Simulation summary

The (001) surface of NbCo3 (Pmmn) (9.0 Å film) was studied in DFT-PBEsol, where its density of states within about 0.2 eV of the Fermi energy equals 1.269 states/eV per atom, its electron spin polarization in an energy window around EF equals -31.90 % and its largest local magnetic moment (spin contribution) equals 1.369 μ_B.
a (100)-oriented TiMo surface (Pmmn) (d_slab = 11.1 Å) was studied in DFT-PBEsol, where its density of states within about 0.2 eV of the Fermi energy equals 1.351 states/eV per atom.
The (010) surface of Ca2Pt2Cd (Immm) (5.8 Å film) was studied in BEEF-vdW, where its density of states within about 0.2 eV of the Fermi energy equals 0.375 states/eV per atom.
Within r²SCAN+SOC, MgSc5Ir4 (P4/mmm) is found to have a density of states within about 0.2 eV of the Fermi energy of 0.307 states/eV per atom.
Within DFT-r2SCAN, the (10-11) surface of Mo2Al (P-3m1) (6.6 Å film) is found to have a density of states within about 0.2 eV of the Fermi energy of 0.555 states/eV per atom.
Within DFT-HSE06, a (10-10)-oriented SrAu2Cu surface (R-3m) (d_slab = 3.8 Å) (remark: doubtful) is found to have a density of states within about 0.2 eV of the Fermi energy of 0.477 states/eV per atom.
Within DFT-HSE06, a (010)-oriented Co2Ag3Al3 surface (Cm) (d_slab = 5.7 Å) is found to have a density of states within about 0.2 eV of the Fermi energy of 0.234 states/eV per atom, an electron spin polarization in an energy window around EF of 2.97 % and a largest local magnetic moment (spin contribution) of 1.964 μ_B.
Rh3In (Pmmn) was studied in DFT-HSE06, where its density of states within about 0.2 eV of the Fermi energy equals 0.590 states/eV per atom.
The (001) surface of Np (Pnma) (8.3 Å film) was studied in DFT-PBEsol, where its density of states within about 0.2 eV of the Fermi energy equals 2.809 states/eV per atom.
Experimentally, ErPd2Sn (Fm-3m) has an ordered moment of 5.7 μB (for Er, rare-earth Mössbauer spectroscopy). Within DFT-r2SCAN, Heusler ErPd2Sn is found to have a density of states within about 0.2 eV of the Fermi energy of 1.775 states/eV per atom, a Fermi velocity averaged over the Fermi surface of 1.610 10⁵ m/s, an electron spin polarization in an energy window around EF of -75.22 % and a largest local magnetic moment (spin contribution) of 2.864 μ_B.
Within DFT-PBEsol, ThSi2 (P6/mmm) is found to have a density of states within about 0.2 eV of the Fermi energy of 0.519 states/eV per atom and a Fermi velocity averaged over the Fermi surface of 6.126 10⁵ m/s.
The (010) surface of Hf2Ta3Si4 (P21/c) (10.2 Å film) was studied in HISS (remark: doubtful: the average over energy may be far from the value at the Fermi level itself, and can even change the other way), where its density of states within about 0.2 eV of the Fermi energy equals 0.293 states/eV per atom.